Computed values

Formula; Symmetry; System; experiment; Functional; Remark; Result
ordered Ta2.5Nb2.5W; C2/m; Zr incorporated on the Ta sublattice (Zr_{Ta}) (next to 6 Nb, 6 Ta and 2 W), 1 of 15 replaced; -; MS-PBEl; -; density of states within about 0.4 eV of the Fermi level 1.154 states/eV per atom
Sn6Ge14As; Cm; close pair; -; r²SCAN; doubtful; interaction energy of the pair (negative for attraction) 0.077 eV
V3Fe3Al2; R3m; neutral V-on-Al antisite (next to 7 Fe and 7 V), 32-atom cell, from the pure elements; -; r²SCAN; doubtful; formation energy 1.0 eV
ZnAuCa4 (110); P4/mmm; 10.3 Å thick film; -; r²SCAN+D3(BJ)-ATM; doubtful; density of states within about 0.2 eV of the Fermi level 0.912 states/eV per atom
LiKCsSb; P2_1/m; -; -; PBEsol+D3; -; electron effective mass 0.16 electron masses
AlMoTaTi; P4mm; -; -; PET-MAD-S 1.6 (machine-learned potential); -; lowest optical phonon at the zone centre (negative if imaginary) 126.7 cm⁻¹
Co3Ru3WTi; P-4m2; -; -; r²SCAN; -; density of states within about 0.4 eV of the Fermi level 1.023 states/eV per atom
ordered MoS0.5Te1.5; -; isolated sheet; -; HSE12; -; "computed widest gap near the Fermi level 1.697 eV; computed gap between filled and empty levels 1.697 eV"
AlCuFe (100); P4/nmm; 5.8 Å thick film; -; GGA-PBEsol; -; magnetic moment 0.8 μB per atom
ordered Cd0.375Zn0.625S0.625Se0.375; Cm; -; -; N12; -; "computed widest gap near the Fermi level 1.351 eV; computed gap between filled and empty levels 1.351 eV"
TiZrHfTe6; Cm; -; -; DFT-LDA; -; density of states within about 0.2 eV of the Fermi level 0.370 states/eV per atom
In2Zn2Mg2Sr (11-20); R-3m; 6.9 Å thick film; -; GGA-PBEsol; -; surface energy 0.8 J/m²
pilsenite (Bi4Te3); R-3m; Sr incorporated on the Bi sublattice (Sr_{Bi}) (6-fold site), 1 of 16 replaced; -; PET-OMAD-S (machine-learned potential); -; substitution energy -2.7 eV
WMo2Ge6; Immm; -; -; HSEsol; -; density of states within about 0.2 eV of the Fermi level 0.091 states/eV per atom
TaScO4; P2/m; -; -; TASK; doubtful; hole mass (harmonic mean over directions) 2.570 m_e
CrBaO4; Cmcm; -; -; GGA-PBEsol; -; lowest optical phonon at the zone centre (negative if imaginary) 21.71 cm⁻¹
PdTe5 (100); P2/m; 5.1 Å thick film; -; PET-OMat-S (machine-learned potential); -; surface energy 0.2 J/m²
In2AuLa6; P-62m; -; -; HISS; -; volume 33 Å³ per atom
MnYCsBr6 (11-20); P312; 7.0 Å thick film; -; HISS; -; magnetic moment 0.6 μB per atom
YMnGe; -; (001) film, about 14 Å thick (on the ordered crystal's own axes), with La for the outermost Y; -; PBEsol+DMFT; -; "largest lasting moment of a d shell in the paramagnet 2.461 μB; largest instantaneous moment of a d shell 2.940 μB"
Al5Cu4Ru; Cm; neutral antisite Cu on the Al sublattice (Cu_{Al}) (next to 3 Al, 7 Cu and 1 Ru), 30-site supercell, all Δμ = 0 relative to the elemental phases; -; PET-MAD-S 1.6 (machine-learned potential); -; formation energy 1.1 eV
Nb6VPt; I4/mmm; (100) surface, 9.1 Å film; -; GGA-PBEsol; -; computed band gap 0.0 eV
Zn5Cd2S5Se2; R3m; Sb incorporated on the S sublattice (Sb_{S}) (site 4 of 5), 1 of 15 replaced; -; r²SCAN; -; "net spin moment of the cell 1 μB; largest spin moment on one atom 0.257 μB"
ordered CaTa1.5Nb0.5Ru3; I4mm; -; -; GGA-PBEsol; -; "density of states within about 0.4 eV of the Fermi level 0.568 states/eV per atom; shear modulus (Hill average) 80.55 GPa; Young's modulus (Hill average) 205.5 GPa; highest zone-centre vibration of the computed cell 263.9 cm⁻¹; energy of mixing from CaNb2Ru3 and CaTa2Ru3 in the P4/mmm structure 0.310 meV/atom; Poisson's ratio (Hill average) 0.275"
Hg3Tl2Se4; C2/c; In incorporated on the Tl sublattice (In_{Tl}), 1 of 8 replaced; undoped Hg3Tl2Se4 (C2/c): optical gap = 1.57 eV (at an unstated temperature); DFT-LDA; -; "computed widest gap near the Fermi level 0.967 eV; computed gap between filled and empty levels 0.967 eV"
hexagonal WSi2; P6_222; Gd incorporated on the W sublattice (Gd_{W}), 1 of 9 replaced; -; mBEEF; doubtful: it includes the strain energy of another functional's geometry; substitution energy 1.8 eV
LiAuC2; P-6m2; (11-20) surface, 13.1 Å film; -; GGA-PBEsol; -; ionization energy 5.9 eV
SnAg4Pd; -; (100)-oriented film, ~9 Å thick, indexed on the ordered crystal's axes; -; HSE; doubtful; density of states within about 0.2 eV of the Fermi level 0.194 states/eV per atom
HfS3; P2_1/m; Pd incorporated on the Hf sublattice (Pd_{Hf}), 1 of 8 replaced; -; DD-r²SCANH; -; computed gap between filled and empty levels 1.215 eV
TiCoGa2; Cmcm; -; -; MACE-MPA-0 (machine-learned potential); -; formation energy -0.4 eV per atom
InScSe2 (11-20); R3m; 7.6 Å thick film; -; r²SCAN+SOC; doubtful: it includes the strain energy of another functional's geometry; surface energy 0.5 J/m²
Ni2Pd3Fe3Mn2 (110); P4mm; 7.6 Å thick film; -; HSEsol; "not the ground state; doubtful: it includes the strain energy of another functional's geometry"; surface energy 1.7 J/m²